Computed values

[LDA] Cu2GeS2Se in Imm2, +1% biaxial strain in (001), no Poisson relaxation: calculated band gap = 0.0 eV
[PBEsol+DMFT] barium cobalt nickel antimonide BaCoNiSb2 in I-4m2: calculated band gap = 0.0 eV
[r2SCAN+D3(BJ)] Mg2CdZnS4 in I-42m: calculated band gap = 3.0 eV
[HSE06] CdAg2SiS4 in Pmn2_1, biaxial ε_∥ = +0.8%, (010) plane: calculated band gap = 2.2 eV [experiment: unstrained CdAg2SiS4 (Pmn21): band gap 2.56 eV (powder, diffuse reflectance)]
[HISS] MgSrS2O8 in R-3, biaxial ε_∥ = +3%, (0001) plane: calculated band gap = 9.1 eV
[r2SCAN] In4Sb3Bi in Amm2: calculated band gap = 0.0 eV
[M06-SX] In2SnS in I-42d, on the lattice of In2SnSe: calculated band gap = 0.0 eV
[HISS] HgLi2SiTe4 in I-42m: calculated band gap = 2.0 eV